Calculated properties

[PBE+U] LiMnAs₂O₇ (C2): cell volume per atom = 12.3 Å^3/atom
[PET-OMAD-S (machine-learned potential)] orthorhombic nickel germanide, (010) in-plane biaxial strain of +1%: cell volume per atom = 13.2 Å^3/atom; vs expt.: unstrained NiGe (Pnma): volume = 13.40 Å³/atom (diffraction)
[LDA] BeZnSe2 (P3m1): calculated direct gap E_g,dir = 2.087 eV
[PBE] Cd₂GeSiN₄ (P2₁) (remark: doubtful: it includes the strain energy of another functional's geometry): E_f = -0.21 eV atom⁻¹
[LDA] aluminum phosphide (P6̄m2): cell volume per atom = 19.5 Å^3/atom
[LDA] La₃FeAl₂O₉ (P4/mmm): magnetic moment = 0.15 μB per atom
[PET-OMAD-S (machine-learned potential)] ScNbVMo (Pm): bulk elastic modulus = 135 GPa
[rev-vdW-DF2] ScGe₂SbTe₅ (P3m1), uniaxial strain ε = -1% along [112̄0]: strain averaged over the two transverse directions = 0.279 %
[PBE] Mn₅Pt₂Pd₃ (P2/m), (010) in-plane biaxial strain of +2.4%: calculated VBM–CBM gap = 0.00 eV
[PBE] Lu2ScMg9 (P-3m1): cell volume per atom = 24.0 Å^3/atom
[vdW-DF-cx] CuSn3O4 (P4mm), +3% biaxial strain in the (001) plane: electronic DOS in a window of about ±0.2 eV centered on the Fermi energy = 0.274 states/eV per atom, energy relative to the unstrained structure = 16.57 meV/atom, average in-plane stress (σ_xx + σ_yy)/2 (tensile > 0) = 5.122 GPa
[MACE-MPA-0 (machine-learned potential)] Ta2Nb2Mo2C3 (C2/m), +1.5% biaxial strain in the (001) plane: energy relative to the unstrained structure = 8.346 meV/atom, average in-plane stress (σ_xx + σ_yy)/2 (tensile > 0) = 6.365 GPa
[SevenNet-l3i5 (machine-learned potential)] TaTi₂MoCN₃ (P3m1): VRH shear modulus G = 91.37 GPa, Young's modulus (Voigt–Reuss–Hill average) = 244.0 GPa, single-crystal elastic constant C11 = 381.4 GPa, single-crystal elastic constant C12 = 182.9 GPa, single-crystal elastic constant C13 = 132.3 GPa, single-crystal elastic constant C33 = 581.4 GPa
[optB88-vdW] indium oxide (Pbcn) (remark: doubtful: it includes the strain energy of another functional's geometry): energy relative to the Pbca phase = 4.45 meV/atom
[PBE+D3(BJ)] Al₄Se₃S (P3m1), ε = +1% along [112̄0], all other strain components zero (remark: without LO-TO splitting): highest-frequency Γ mode without LO–TO splitting = 468 cm⁻¹
[PBEsol] CoCrS₂I₂, 2D slab, keeping the CoCrS₂Br₂ lattice: magnetic moment = 0.48 μB per atom
[r2SCAN] Hf₄Ti₂SiGeO₁₆ (P4̄m2): hole effective mass (harmonic mean over directions) = 5.424 mₑ
[PBEsol] cubic perovskite yttrium orthoaluminate, under an applied pressure of 5 GPa: cell volume per atom = 9.7 Å^3/atom; vs expt.: YAlO3 (P63/mmc) at ambient pressure: volume = 12.34 Å³/atom (diffraction)
[r2SCAN] κ-Fe3AlC (Pm-3m), -2.25% biaxial strain in the (110) plane, other dimensions held: electronic DOS in a window of about ±0.2 eV centered on the Fermi energy = 0.602 states/eV per atom, spin polarization near the Fermi level = 28.31 %, max. atomic spin moment m_s = 1.576 μB
[PBEsol] W2CrS6O3 (Cmmm), on the lattice of W2MoS6O3 (remark: doubtful): mean nearest-neighbor separation = 2.102 Å, ⟨d_NN⟩ (Cr site, 2-fold coordination) = 1.886 Å
[BLYP] Mg2ZnO3 (P-3m1), +1% biaxial strain in the (0001) plane: cell volume per atom = 12.1 Å^3/atom
[GW (G0W0@PBEsol)] MoSTe (R3m): calculated direct gap E_g,dir = 1.892 eV
[PBE] Cs₃Rb₃O₂Br₂ (Fmmm): longest Br bond length in the first coordination shell = 4.115 Å
[r2SCAN+SOC] CaZrCSe (P3m1): cell volume per atom = 26.3 Å^3/atom
[r2SCAN] Na2ZnVO4 (P-6m2): E_f = -1.89 eV atom⁻¹
[rev-vdW-DF2] Cd₂Si₂P₃I₃ (Cm): electronic DOS in a window of about ±0.2 eV centered on the Fermi energy = 0.219 states/eV per atom
[SevenNet-l3i5 (machine-learned potential)] WSnS₄ (P6̄m2) (remark: doubtful: it includes the strain energy of another functional's geometry): E_f = -0.37 eV atom⁻¹
[PBEsol] IrNi₃Si₄ (Cc): E_f = -0.64 eV atom⁻¹
[PBEsol] zirconium silicate (C2): hole effective mass (harmonic mean over directions) = 1.514 mₑ
[SevenNet-0 (machine-learned potential)] holmium bismuthide (Fm3̄m), +3% [110]/[001] shear strain: energy relative to the unstrained structure = 0.691 meV/atom, σ_shear = 0.252 GPa
[AM05] MgZn₄S₃Se₂ (R3m), uniaxial strain ε = +1.2% along [11̄00]: hole effective mass (harmonic mean over directions) = 0.399 mₑ, energy relative to the unstrained structure = 0.701 meV/atom, σ (uniaxial, tension positive) = 0.881 GPa
[MACE-MPA-0 (machine-learned potential)] MgZn₇S₈ (P3m1), (0001) in-plane biaxial strain of +1%: energy relative to the unstrained structure = 1.718 meV/atom, average in-plane stress (σ_xx + σ_yy)/2 (tensile > 0) = 1.316 GPa